First-principles data

Formula  Space group  Theory  Remark  V/N [Å3/atom]  experimental value
RhNb  P4/mmm  BEEF-vdW  -  16.0  volume 15.38 Å³/atom (diffraction)
AgPbIrH6  P3m1  r2SCAN  -  11.4  -
Mg4HgZnTe6  P3m1  r2SCAN  doubtful: two programs disagree under PBEsol  33.2  -
K2VCl3F  Immm  r2SCAN+D3(BJ)-ATM  not the ground state  23.0  -